We ran r2SCAN+rVV10 on TlPF6 (thallium(I) hexafluorophosphate) in R-3, no. 148 and found that its volume is 14 Å^3/atom. As measured, TlPF6 (Pa-3) has a volume of 15.64 Å³/atom (diffraction).

When DyLu3Hg4 in Im-3m is calculated with DFT-r2SCAN, the volume is 24 Å^3/atom.

We ran r2SCAN+rVV10 on the (121) surface of AgInSiSe4 in I-4 (remark: may be polar) and found that its specific surface energy is 0.7 J m-2.

We ran DFT-r2SCAN on CdSr4Si7 in P-6m2, no. 187 and found that its bulk modulus is 56 GPa.

We ran DFT-r2SCAN on AlGaZnO4 (1 2 1) in Imma, no. 74 (remark: may be polar) and found that its specific surface energy is 1.7 J m-2.

We ran Boltzmann equation in r2SCAN on K2LiAsO4 in P21/c (temperature: 300) and found that its lattice thermal conductivity (κ_xx + κ_yy + κ_zz)/3 at 300 K (r2SCAN, BTE) is 0.86 W m-1 K-1, its r2SCAN BTE phonon thermal conductivity κ_ph in the direction of poorest heat conduction at 300 K is 0.71 W m-1 K-1, its anisotropy factor κ_lat(max)/κ_lat(min) at T = 300 K from the BTE with the r2SCAN meta-GGA is 1.35, its mean fractional phonon linewidth at T = 300 K from r²SCAN Boltzmann transport calculations is 6.30 % and its fraction of the phonon thermal conductivity carried by interband tunneling at 300 K (r2SCAN BTE) is 45.00 %.

When rhombohedral Al8Mn5 is calculated with DFT-r2SCAN, the volume is 14 Å^3/atom.

When Al4InN5 in Cmc21, no. 36 is calculated with DFT-r2SCAN, the optical dielectric constant calculated with r2SCAN is 4.69. Measurements on Al0.8In0.2N (alloy, P63mc) find an electronic permittivity of 4.57 (film, in the basal plane, 300 K, spectroscopic ellipsometry).

We ran DFT-HSE06 on Mg3CdO4 in Pmn21 and found that its computed band gap is 3.7 eV.

We ran r2SCAN with the coupling to phonons on Mg3B4O in R-3m and found that its r2SCAN Sommerfeld coefficient is 6.19 mJ/(mol K²).

We ran DFT-r2SCAN on the (100) surface of Na5LiB6O12 in C2 and found that its specific surface energy is 0.8 J m-2.

When ZnYPO in R-3m, no. 166 is calculated with DFT-HSE06, the computed lowest direct bandgap is 2.07 eV, the bandgap calculated with spin–orbit coupling (SOC) is 1.99 eV, the crystal density is 5.07 g/cm³ and the decomposition energy (negative if stable) is -26 meV/atom.

We ran DFT-r2SCAN on Sn4GePI (1 1 0) in I-4, no. 82 and found that its specific surface energy is 0.3 J m-2.

We ran r2SCAN+U on FeVO4 in C2/m and found that its lowest optical phonon frequency is -31 1/cm.

We ran DFT-r2SCAN on Sn3Ti4ZrO16 in Pc, no. 7 and found that its net magnetic moment μ is 0.0 μB per atom.

When Al2GaTa in I4/mmm, no. 139 is calculated with DFT-PBEsol, the formation enthalpy is -0.3 eV atom⁻¹.

When CuLiSb in P63mc, no. 186 is calculated with phonons alone in r2SCAN, at 300 K, the mean free path of conduction electrons at 300 K with the r2SCAN meta-GGA is 6.0 nm.

When Sc7O2N5 in C2/m, no. 12 is calculated with DFT-PBEsol, the G is 159 GPa and the E is 380 GPa.

When CaNb2O4 in Pbcm is calculated with DFT-HSE06, the computed band gap is 2.1 eV.

When WVO4 in Pc, no. 7 is calculated with r2SCAN+U, the site magnetic moment (max.) is 1.51 Bohr magnetons and the volume magnetization μ_0M is 0.47 T.

When Ni2O3 in R-3c is calculated with r2SCAN+U, the bulk modulus is 205 GPa.

We ran DFT-r2SCAN on TaZrC2 in R-3m, no. 166 and found that its net magnetic moment μ is 0.0 μB per atom.

We ran DFT-PBEsol on Na2Au2Zn in I4/mmm and found that its formation enthalpy is 0.0 eV atom⁻¹.

When Te4Se in P3121, no. 152 is calculated with r2SCAN+rVV10, the bulk modulus is 23 GPa.

We ran r2SCAN+rVV10 on K2Te3 in Pnma and found that its volume is 37 Å^3/atom. In experiments on K2Te3 (Pnma), the volume is 37.70 Å³/atom (diffraction).

We ran r2SCAN+U on Lu2CuFeO6 in P21/c and found that its computed Kane energy parameter of the lowest vertical band-to-band transition is 0.31 eV, its computed absorption onset offset E_onset − E_g is 0.00 eV, its birefringence Δn at 589 nm is 0.300 and its refractive index n (λ = 589 nm) is 2.80.

We ran Boltzmann equation in r2SCAN on ZnGeN2 (zinc germanium nitride) in Pna21, no. 33 and found that its fraction of the phonon thermal conductivity carried by interband tunneling at 300 K (r2SCAN BTE) is 1.02 %, its anisotropy factor κ_lat(max)/κ_lat(min) at T = 300 K from the BTE with the r2SCAN meta-GGA is 1.25, its r2SCAN BTE phonon thermal conductivity κ_ph in the direction of poorest heat conduction at 300 K is 52.36 W m-1 K-1, its mean fractional phonon linewidth at T = 300 K from r²SCAN Boltzmann transport calculations is 0.66 %, its lattice thermal conductivity (κ_xx + κ_yy + κ_zz)/3 at 300 K (r2SCAN, BTE) is 57.63 W m-1 K-1 and its average lattice thermal conductivity at 300 K for a grain size of 20 nm (r2SCAN) is 5.9 W m-1 K-1.

When Pb3In4Hg2 in P-3m1, no. 164 is calculated with DFT-r2SCAN, the bulk modulus is 35 GPa.

We ran DFT-r2SCAN on SnZnCu2Se2S2 in Fmm2, no. 42 and found that its net magnetic moment μ is 0.0 μB per atom.

When CsTaF6 (cesium hexafluorotantalate(V)) in R-3, no. 148 is calculated with DFT-r2SCAN, the formation enthalpy is -3.5 eV atom⁻¹.

We ran DFT-r2SCAN on K6NaGeVO8 in P21, no. 4 (temperature: 300) and found that its κ_L along the highest-κ direction at 300 K (r2SCAN, BTE) is 0.78 W m-1 K-1, its isotropic average of the lattice thermal conductivity tensor at 300 K without isotopic disorder (phonon Boltzmann equation, r2SCAN meta-GGA) is 0.69 W m-1 K-1, its four-phonon scattering rate of heat-carrying phonons normalized to their total rate at 300 K (Boltzmann equation, r2SCAN functional) is 17.5 %, its Λ at κ_cum/κ_L = 0.5 (r2SCAN phonon BTE, 300 K) is 5.7 nm, its r2SCAN-BTE κ_l ∥ a at 300 K is 0.62 W m-1 K-1 and its component of the lattice thermal conductivity tensor along b at 300 K (DFT-r2SCAN, BTE) is 0.78 W m-1 K-1.

We ran DFT-r2SCAN on CdBi2Se4 in Fd-3m, no. 227 and found that its formation enthalpy is -0.5 eV atom⁻¹.